Calculated properties

Crystal, Symmetry, System, Theory, Remark, Result, experiment
tetragonal Fe6AlGe, P4/mmm, -, HSE06, doubtful: it relaxed to a cell whose proportions differ from the given one's by over 8%, calculated Eg 0.0 eV, -
YZrAg2, Amm2, -, HSE06, -, atomic volume 22 Å³ per atom, -
cubic FrCsAgInCl6, F-43m, -, PBEsol+SOC, -, atomic volume 28 Å³ per atom, -
KLi2P, R3m, -, BLYP, -, bulk modulus 22 GPa, -
trigonal Pb2MgS3, P-3m1, -, PBEsol, -, ΔHf -0.8 eV atom⁻¹, -
BaCu2HfSe4, I222, -, r2SCAN, without LO-TO splitting, ω_max(Γ) 277 1/cm, -
trigonal Ca2SF2, P-3m1, -, r2SCAN, -, static k value 9, -
cubic CdS, F-43m, "+3% equibiaxial strain in (111), other strain components zero", DD-PBE0, -, calculated Eg 1.8 eV, "unstrained CdS (sphalerite, F-43m): band gap 2.42 eV (298 K)"
tetragonal Al5P2AsN2, I-4m2, pressurized to 6 GPa, r2SCAN, without LO-TO splitting, ω_max(Γ) 652 1/cm, -
delafossite CuInO2, R-3m, -, PBE0, without LO-TO splitting, ω_max(Γ) 678 1/cm, "highest zone-centre phonon 678 cm⁻¹ (3-layer polytype, powder, Raman)"
Ge8SiC, Imm2, -3.6% biaxial strain in the (001) plane, GFN1-xTB (tight binding), -, atomic volume 21 Å³ per atom, -
monoclinic Al2GaPO7, Cm, -, PBEsol, -, transverse sound velocity vt of the polycrystalline aggregate 4.452 km/s; θD from elastic constants 676.9 K, -
rhombohedral Pt2Cu3, R-3m, under biaxial strain of -1.2% in the (0001) plane, vdW-DF-C09, -, "electronic DOS in a window of about ±0.2 eV centered on the Fermi energy 0.351 states/eV per atom; E(ε) − E(0) 5.240 meV/atom; average in-plane normal stress (+ tensile, − compressive) -5.797 GPa", -
MgYScPt2, I-4m2, -, AM05, -, electronic DOS in a window of about ±0.2 eV centered on the Fermi energy 0.712 states/eV per atom, -
roquesite (CuInS2), -, under biaxial strain of +2% in the (001) plane, r2SCAN, -, "E(ε) − E(0) 3.691 meV/atom; average in-plane normal stress (+ tensile, − compressive) 1.380 GPa", -
triclinic CdAlGaSe3Te, P1, under biaxial strain of +1.5% in the (100) plane, PET-MAD-S 1.6+D3(BJ) (machine-learned potential), -, "E(ε) − E(0) 2.627 meV/atom; average in-plane normal stress (+ tensile, − compressive) 1.021 GPa", -